Calculated properties

formula  symmetry  case  method  remark  result  experiment
rhombohedral LiPbCl₃  R3c, no. 161  -  r²SCAN+rVV10  -  net magnetization 0.0 μB per atom  -
cubic SrH₂  Fm3̄m, no. 225  -  the relaxation of a second structure type (r²SCAN)  -  theoretical Eg^KS(rutile phase) − Eg^KS(initial phase) 1.73 eV; volume change on transformation to the rutile structure 18.8 %  -
zinc-blende ZnTe  -  -  r²SCANh  -  volume per atom 29 Å3/atom  volume 28.22 Å³/atom (diffraction)
triclinic CoSb₂O₃Br₂  P1̄, no. 2  -  derived from the RPA on the spins' coupling (on r²SCAN+U's orbitals)  too small to rank the orders  energy gain of the best antiparallel spin arrangement over parallel alignment in the random phase approximation 3 meV per magnetic atom  -
HfZr2Rh3  Immm  (112) surface  r²SCAN  -  surface energy 1.9 J m-2  -
cubic CeO  Fm3̄m, no. 225  -  r²SCAN  -  theoretical energy gap 0.0 eV  -
tetragonal Nb₃Be₂  P4/mbm, no. 127  -  r²SCAN  -  bulk modulus B 170 GPa  -
Pb4Ti2Sb2O13  P1  -  r²SCAN+rVV10  -  enthalpy of formation -2.1 eV/atom  -
trigonal BiInTe  P3̄m1, no. 164  -  r²SCAN+rVV10  -  rigidity modulus 13 GPa; Young modulus 33 GPa  -
rock-salt TiN  Fm3̄m, no. 225  -  r²SCAN+DMFT at 600 K, paramagnetic  -  mass enhancement m*/m from DFT+DMFT 1.19; DMFT instantaneous local magnetic moment 1.415 μ_B; DMFT bandgap Eg in the PM phase 0.0 eV  band gap 0 eV (rock-salt (B1), a metal, no gap)
Ti8N5  P-4m2  (100) surface  r²SCAN  -  surface energy 1.8 J m-2  -
monoclinic BiIrO₄  P2₁/c, no. 14  -  r²SCAN  the magnetic order is undecided  highest magnetic moment on any atom 0.39 μ_B; saturation magnetic polarisation Js 0.00 T; absolute DOS spin polarization at EF 0.00 %; energy change from FM to the most stable non-FM ordering -3 meV per magnetic atom  -
1:2 ordered perovskite Ba₃CaTa₂O₉  -  -  r²SCAN  -  rigidity modulus 83 GPa; Young modulus 206 GPa  -
monoclinic CoC₆H₂O₄N₂·4H₂O  C2/c, no. 15  -  r²SCAN+rVV10  -  volume per atom 9 Å3/atom  volume 9.51 Å³/atom (100 K, diffraction)
Ti₂CdC MAX phase  -  -  r²SCAN  -  rigidity modulus 69 GPa; Young modulus 174 GPa  -
rhombohedral Th₃AsN₃  R3̄, no. 148  -  derived from the RPA on the volume (on r²SCAN's orbitals)  -  thorium mass per unit volume (RPA) 7.61 g/cm³  -
Ra3Ge4P6  P21/m  -  r²SCAN  -  bulk modulus B 48 GPa  -
rhombohedral Ti₂Be₃Ga  R3̄m, no. 166  -  r²SCAN  -  highest magnetic moment on any atom 0.84 μ_B; saturation magnetic polarisation Js 0.00 T; absolute DOS spin polarization at EF 0.00 %; energy change from FM to the most stable non-FM ordering -12 meV per magnetic atom  -
orthorhombic ZrFe₄Si₂  Pnnm, no. 58  -  r²SCAN  -  highest magnetic moment on any atom 2.58 μ_B; saturation magnetic polarisation Js 1.15 T; absolute DOS spin polarization at EF 4 %; energy change from FM to the most stable non-FM ordering 4 meV per magnetic atom  -
rhombohedral Li₂Mg₃Si₂(0001)  R3m, no. 160  -  r²SCAN  -  surface energy 0.6 J m-2  -
cubic Ti₆PtZn  Pm3̄, no. 200  temperature: 300  Boltzmann equation in PBEsol  -  mean relative phonon linewidth at 300 K (BTE, PBEsol) 0.53 %; relative contribution of phonon coherences to the lattice thermal conductivity at 300 K (BTE, PBEsol) 2.26 %  -
cubic BaCd  Pm3̄m, no. 221  -  revTPSS  -  theoretical energy gap 0.0 eV  -
orthorhombic Mg₂InSbN₄  Pmn2₁, no. 31  -  the RPA on the volume (on r²SCAN's orbitals)  -  volume in the random-phase approximation 13.88 Å3/atom  -
Co3C  Pnma  -  r²SCAN  -  highest magnetic moment on any atom 1.38 μ_B; saturation magnetic polarisation Js 1.27 T; absolute DOS spin polarization at EF 60 %; energy change from FM to the most stable non-FM ordering 43 meV per magnetic atom  -
cubic La₂Zr₂O₇  Fd3̄m, no. 227  -  G₀W₀@r²SCAN (with r²SCAN's spin-orbit coupling added)  -  theoretical direct bandgap Eg,dir (G0W0 with SOC) 6.02 eV; theoretical ΔEg (direct minus fundamental, SOC-corrected G0W0) 0.00 eV  -
TiMn2Ga5  I4/mmm  (116) surface  r²SCAN  -  surface energy 1.2 J m-2  -
zinc-blende GaP  -  -  a learned potential, at 300 K with vibrations, on a structure that the potential relaxed and DFT didn't  -  MLIP atomic volume at 300 K with phonon contributions 20.32 Å3/atom  volume 20.24 Å³/atom (diffraction)
tetragonal YCo₂Si₂  I4/mmm, no. 139  -  a learned potential, quasi-harmonic to first order, on a structure that the potential relaxed and DFT didn't  -  mean linear thermal expansivity at 300 K calculated with a machine-learned force field (MLFF) 8.4 10⁻⁶/K; linear thermal expansivity α averaged over 300–1000 K with a machine-learned force field 9.3 10⁻⁶/K; Grüneisen parameter γ at 300 K (MLIP) 1.51; (∂P/∂T)_V at 300 K from a machine-learned interatomic potential 3.74 MPa/K; MLIP-predicted coefficient of thermal expansion αa at 300 K 9.0 10⁻⁶/K; linear thermal expansivity parallel to b at T = 300 K (machine-learned force field) 9.0 10⁻⁶/K  -
monoclinic Al₂TeSe₂  Cc, no. 9  -  r²SCAN  -  ρ 4.09 g/cm³; signed distance to the hull of all other phases (positive above) 54 meV per atom; cohesive energy 3.73 eV/atom  -
Cu3Ti3S8  R-3m  -  r²SCAN  -  rigidity modulus 28 GPa; Young modulus 77 GPa  -
hexagonal LaVGe₃  P6₃/mmc, no. 194  -  PBEsol  -  theoretical energy gap 0.0 eV  -
SrSnS3  Pnma  -  r²SCAN+rVV10  -  bulk modulus B 60 GPa  -